First-principles data

GGA-PBE run on SrSnNbTiO₆ (space group F-43m), 7.5 GPa finished: atomic volume = 12.3 Å^3/atom
PET-MAD-S 1.6 (machine-learned potential) run on LiNbO₂ (space group P6₃/mmc), +1% equibiaxial strain in (11-20) finished: atomic volume = 9.7 Å^3/atom [observed: unstrained LiNbO2 (P63/mmc): volume 9.66 Å³/atom (diffraction)]
rev-vdW-DF2 run on 4H-Au (space group P63/mmc) finished: atomic volume = 17.6 Å^3/atom [observed: Au (Fm-3m): volume 16.96 Å³/atom (diffraction)]
PET-OMAD-S (machine-learned potential) run on TiGeSi (space group C2/c), +0.5% axial strain in the [100] direction finished: atomic volume = 14.7 Å^3/atom